First-principles data

| Formula | Symmetry | System | Method | Remark | Calculated direct gap Eg,dir [eV] | experiment |
|---|---|---|---|---|---|---|
| ZrSiC2 | P3m1 | - | GGA-PBE | doubtful: the gap is so narrow that the bands may be crossed or inverted | 0.320 | - |
| Y2HfZrO7 | Cm | - | PW91 | - | 4.628 | - |
| lithium sulphide | Fm-3m | - | DFT-LDA | - | 4.422 | - |
| Hf3GeO8 | P-43m | -2% biaxial strain parallel to (111) | HSE06@PBE | - | 6.314 | - |
| tetragonal BTO | - | P = 2 GPa | GW (G0W0 from PBE) | - | 3.567 | BaTiO3 (tetragonal, P4mm) at ambient pressure: smallest direct gap 3.05 eV (single crystal, 298 K, from k^2 extrapolation, optical absorption edge) |
| ordered LiCl0.5I0.5 | R-3m | - | GW (G0W0 from PBE) | - | 5.261 | - |
| α-BiI | C2/m | +2.4% shear strain between [010] and [100] | optB88-vdW | - | 0.691 | BiI (C2/m): band gap 0.17 eV (roughly, a direct gap, at 80 K, by angle-resolved photoemission, on a single crystal) |
| corundum-type gallium(III) oxide | - | P = 15 GPa | GLLB-SC | - | 5.838 | Ga2O3 (α (corundum), R-3c) at ambient pressure: smallest direct gap 5.3 eV |
| cubic spinel zinc indate | - | ε_[001] = -2.4%, uniaxial | GGA-PBE | - | 1.182 | - |
| CaC2-type barium peroxide | - | - | r²SCAN | doubtful | 2.743 | - |
| BaCdSbF | P4/nmm | - | GW (G0W0 from PBE) | - | 0.857 | - |
| lithium gallium aluminum oxide Li2GaAlO4 | C2/m | +3% biaxial strain parallel to (010) | GGA-PBE | - | 4.602 | - |
| GaAlAsBi | Pmm2 | ε_[001] = +2%, uniaxial | PBEsol0 | doubtful: the k-mesh, or the interpolation on it, may be too coarse | 0.593 | - |
| w-BN | P63mc | +1% biaxial strain in the (0001) plane | r²SCAN | - | 8.820 | BN (hexagonal (h-BN), P63/mmc): smallest direct gap 6.4 eV (film, 300 K, photocurrent spectroscopy) |
| hafnium platinum sulfide HfPtS4 | P2/m | - | HSE | - | 1.898 | - |
| α-silicon nitride | - | -1.5% biaxial strain parallel to (10-10) | HSE06@PBE | - | 6.028 | unstrained Si3N4 (P31c): optical gap 5.6 eV (powder, diffuse reflectance edge) |
| Ge2Y2Te5 | P-3m1 | ε_[1-100] = -1.5%, uniaxial | PBE0@PBE | - | 1.873 | - |
| brookite titania | Pbca | -3% biaxial strain parallel to (001) | GFN1-xTB (tight binding) | - | 2.115 | unstrained TiO2 (brookite, Pbca): band gap 3.2 eV (direct) |
| indium gallium aluminum oxide In2GaAlO6 | R3 | -1.5% biaxial strain parallel to (0001) | DFT-LDA | - | 2.209 | - |
| HfZrGe2O8 | I-4m2 | - | PBE0@PBE | - | 6.601 | - |
| cesium lanthanum chloride CsLaCl4 | R-3m | P = 6 GPa | GGA-PBE | - | 4.390 | - |
| ordered GaSe0.25S0.75 | P3m1 | - | DFT-LDA | - | 1.169 | - |
| indium monotelluride | R3m | -1.2% biaxial strain parallel to (0001) | PBE+D3(BJ) | - | 0.457 | unstrained InTe (tetragonal TlSe-type, I4/mcm): band gap 0.4 eV (77 K, scanning tunnelling spectroscopy) |
| calcite-type cobalt(II) carbonate | - | ε_[0001] = -1.5%, uniaxial | GGA-PBEsol | - | 0.317 | - |
| K4PbCS | R3m | - | HSE06@PBE | - | 1.783 | - |
| B2S2Te | I4_1md | ε_[110] = -3.6%, uniaxial | HSE | - | 2.492 | - |
| vacancy-ordered double perovskite K2TiCl6 | Fm-3m | +1.6% uniaxial strain along [110], other dimensions held | GGA-PBEsol | - | 2.067 | - |
| hafnium tin oxide HfSn3O8 | Cmmm | P = 4.5 GPa | r²SCAN | - | 1.861 | - |
| strontium tin zirconium oxide Sr2SnZrO6 | Fm-3m | - | SCAN | - | 4.946 | - |
| CuAu-ordered Ga0.5Al0.5N | - | -0.5% biaxial strain parallel to (110) | GGA-PBEsol | - | 2.705 | - |
| barium tin titanium oxide Ba3SnTi2O9 | P4/mmm | P = 16 GPa | PBE0 | - | 4.167 | - |
| TaSbO5 | I4mm | P = 9 GPa | HSE06@PBE | - | 3.880 | - |